Computed values

Q: What does r2SCAN meta-GGA give for monoclinic Sr₂Ge₃Se₈ (space group C2/m)?
A: The cell parameter a is 14.85 Å, the lattice parameter b is 7.613 Å, the lattice constant c is 6.539 Å, the density ρ is 4.840 g/cm^3, the avg. NN distance rNN is 2.619 Å and the conventional unit cell angle β is 108.0 °.

Q: What does DFT-LDA give for NpSn3 (space group Pm-3m) (+3% biaxial strain in the (001) plane)?
A: The mean density of states in a window of roughly ±0.4 eV centred on EF is 1.751 states/eV per atom, the largest local spin magnetic moment μ_spin is 3.659 μ_B, the strain energy per atom is 14.52 meV per atom and the average in-plane stress (σxx + σyy)/2 (tensile > 0) is 2.997 GPa.
When unstrained NpSn3 (Pm-3m) is measured, the ordered moment is 0.28 μB (for Np).

Q: What does WC give for nickeline (nickel monoarsenide) (space group P6₃/mmc) ((101̄0) biaxial strain, ε = -1.5%)?
A: The cell volume per atom is 13.9 Å^3/atom.
In the lab, unstrained NiAs (P63/mmc) shows a volume of 14.07 Å³/atom (diffraction).

Task: estimate the PET-OMat-S (machine-learned potential) result for Tl3AsSeS2 (space group Cm) (remark: doubtful: it includes the strain energy of another functional's geometry).
Answer: heat of formation -0.31 eV atom⁻¹

Task: estimate the DFT-LDA result for V2PdAu (space group P4/mmm) (on the lattice of V2PdCu).
Answer: mean density of states in a window of roughly ±0.2 eV centred on EF 0.859 states/eV per atom and avg. Fermi velocity vF 3.617 10⁵ m/s

Task: estimate the optPBE-vdW result for rhombohedral Cd₄SnSe₂Te₃ (space group R3̄m) (using the Pb₄SnSe₂Te₃ cell parameters) (remark: doubtful).
Answer: mean density of states in a window of roughly ±0.2 eV centred on EF 0.373 states/eV per atom

Q: What does DFT (PBEsol) give for tetragonal FeCuAl (space group P4/nmm) (udud magnetic order)?
A: The avg. NN distance rNN is 2.473 Å.

Task: estimate the r2SCAN+rVV10 result for orthorhombic C₃Si (space group Pmma).
Answer: theoretical VBM–CBM gap 0.70 eV